How well do first-principles methods describe KHoS2 (R-3m)?

Volume. Calculations give 25.11 Å³/atom with r2SCAN+rVV10 and 25.49 Å³/atom with r2SCAN meta-GGA. Experiment gives 25.39 Å³/atom (303 K, diffraction).